Computed values

U$_3$CS in Cm by DFT-r2SCAN → mean atomic volume 18.4 Å³/atom
BaCaAg2Bi2 in P-3m1 by HSE06+D3 → mean atomic volume 27.5 Å³/atom
NaBa2NCl2 in P-3m1 by r²SCAN+rVV10 → mean atomic volume 25.4 Å³/atom
Zn4TeS3 in I-42m by r²SCAN+rVV10 → mean atomic volume 21.3 Å³/atom
ordered NaI$_{0.5}$Cl$_{0.5}$ in P3m1 by DFT-r2SCAN → mean atomic volume 27.9 Å³/atom
barium cobalt gallium oxide (Ba$_4$Co$_2$Ga$_2$O$_{11}$) in R$\bar{3}$m by r²SCAN+U → mean atomic volume 14.2 Å³/atom
Ca$_2$Ti$_2$O$_5$Cl$_2$ in I4/mmm by optB86b-vdW → mean atomic volume 15.3 Å³/atom
Al$_2$(CN$_2$)$_3$ in Cmmm by DFT-PBE → mean atomic volume 27.7 Å³/atom
TlBiOF$_2$ in P4/nmm by DFT-r2SCAN → mean atomic volume 19.3 Å³/atom
P$_4$O$_7$ in P2$_1$/c by r²SCAN+rVV10 → mean atomic volume 13.8 Å³/atom; vs experiment: volume 15.12 Å³/atom (diffraction)
CaFe2GeO6 in C2 by r²SCAN+U → mean atomic volume 11.9 Å³/atom
SmRhSe in F-43m by DFT-PBE → mean atomic volume 21.9 Å³/atom
NaCa$_2$HSiO$_4$ in P2$_1$ by DFT-r2SCAN → mean atomic volume 14.2 Å³/atom
sodium beryllium oxide (Na$_2$Be$_2$O$_3$) in I2$_1$3 by DFT-HSE06 → mean atomic volume 12.1 Å³/atom
calcium copper silicide (CaCuSi) in P6$_3$/mmc by DFT-PBE → mean atomic volume 20.3 Å³/atom
rubidium manganese chloride (RbMnCl$_4$) in P2$_1$/c by r²SCAN+U+rVV10 → mean atomic volume 27.5 Å³/atom
bismuth palladium oxide (BiPd$_3$O$_4$) in Fm$\bar{3}$m by DFT-PBE → mean atomic volume 14.6 Å³/atom
lithium beryllium oxide (Li$_{10}$Be$_2$O$_7$) in P$\bar{1}$ by DFT-PBE → mean atomic volume 8.4 Å³/atom
ZrCr2B6 in P6/mmm by DFT-r2SCAN → mean atomic volume 8.7 Å³/atom
thallium fluoride (TlF) in I2$_1$3 by DFT-PBE → mean atomic volume 20.3 Å³/atom; vs experiment: TlF (Pma2): volume 21.63 Å³/atom (diffraction)
Lu$_2$RhZn intermetallic in Fm$\bar{3}$m by DFT-PBE → mean atomic volume 20.0 Å³/atom
P2BrCl7 in P21 by r²SCAN+D4 → mean atomic volume 28.7 Å³/atom
barium hafnium chloride (BaHfCl$_6$) in P4$_2$/m by r²SCAN+rVV10 → mean atomic volume 30.8 Å³/atom
gadolinium gallium oxide (Gd$_3$GaO$_6$) in Cmc2$_1$ by DFT-HSE06 → mean atomic volume 13.9 Å³/atom; vs experiment: volume 13.90 Å³/atom (293 K, diffraction)
ordered Cs$_{0.5}$Rb$_{0.5}$Cl in R$\bar{3}$m by DFT-PBE → mean atomic volume 40.8 Å³/atom
ordered W$_{0.25}$Mo$_{0.75}$O$_3$ in Pm by DFT-r2SCAN → mean atomic volume 13.0 Å³/atom
Ba4FeO5 in P1 by r²SCAN+U → mean atomic volume 21.0 Å³/atom
Bi2S3 in Pnma by HSE06+D3 → mean atomic volume 23.5 Å³/atom; vs experiment: volume 25.35 Å³/atom (diffraction)
C$_4$H$_2$S$_4$ in P1 by rev-vdW-DF2 → mean atomic volume 15.2 Å³/atom
manganese iron boride (MnFe$_3$B) in Pm$\bar{3}$m by DFT-r2SCAN → mean atomic volume 12.0 Å³/atom
Ag2MgSe2 in P-42m by DFT-r2SCAN → mean atomic volume 23.3 Å³/atom
potassium tin arsenide (KSnAs) in P6$_3$mc by DFT-PBE → mean atomic volume 32.7 Å³/atom; vs experiment: volume 31.21 Å³/atom (diffraction)